crystal & symmetry & system & functional & remark & calculated energy gap [eV] & measured \\
\hline
RuCu & P4mm & - & HSE06 hybrid DFT & - & 0.00 & - \\
Hf2NiSn3 & No. 166 & - & LDA (VWN) & - & 0.00 & - \\
Mg3Y6Al2In & Immm & +4.5% shear strain between [010] and [001] & HSE06 hybrid DFT & - & 0.00 & - \\
MgPbS2 & No. 186 & - & DFT-LDA & - & 1.45 & - \\
CdO & No. 216 & - & HSE06 hybrid DFT & - & 0.76 & CdO (Fm-3m): optical gap 2.5 eV \\
In3Al2P4Sb & No. 160 & - & DFT (PBEsol) & - & 0.00 & - \\
NaS & No. 2 & - & r2SCAN meta-GGA & - & 2.03 & - \\
Mg4ScAg & No. 123 & - & AM05 & - & 0.00 & - \\
HfIr2 & Cmmm & - & HSE06 hybrid DFT & - & 0.00 & - \\
MoW3 & No. 123 & - & HISS & - & 0.00 & - \\
Mg2ZnTe3 & P-3m1 & - & DFT (PBEsol) & - & 0.00 & - \\
Ag2InGaSe2Te2 & C2 & +2% biaxial strain in the (001) plane & DFT (PBEsol) & doubtful: the gap is so narrow that the bands may be crossed or inverted & 0.07 & - \\
KHI2 & C2/c & - & LAK & - & 4.10 & - \\
CsAcF4 & No. 123 & +3% [001] uniaxial strain & TASK & - & 9.06 & - \\
V4IBr7 & No. 156 & - & DD-r2SCANH & not the ground state & 4.45 & - \\
MgHgSn2As2P2 & No. 5 & - & HSEsol & - & 0.92 & - \\
LaSbO4 & I41/a & - & rev-vdW-DF2 & - & 2.54 & - \\
Ti4VC4 & No. 87 & cell parameters taken from Ti4HfC4 & optB88-vdW+SOC & - & 0.00 & - \\
Ge7C & No. 38 & biaxially strained by -1.6% in the (001) plane & HSE06 hybrid DFT & - & 0.00 & - \\
BaAl2Se4 & No. 87 & cell parameters taken from BaFe2Se4 & HSE06 hybrid DFT & - & 2.88 & - \\
beta-V2O5 & P21/m & -1.2% uniaxial strain along [100] & r2SCAN+D3(BJ) & - & 1.81 & unstrained V2O5 (orthorhombic, Pmmn): optical gap 2.2 eV (single crystal, optical absorption edge) \\
AlGa3Te6 & P1 & - & B3LYP & - & 1.67 & - \\
Ba2MgCrO6 & No. 139 & cell parameters taken from Sr2MgCrO6 & HSE06 hybrid DFT & - & 1.73 & - \\
WMoS4 & No. 187 & biaxially strained by +1.5% in the (0001) plane & vdW-DF-cx & - & 0.73 & unstrained WMoS4 (alloy, P63/mmc): band gap 1.4 eV (photoluminescence at ambient conditions) \\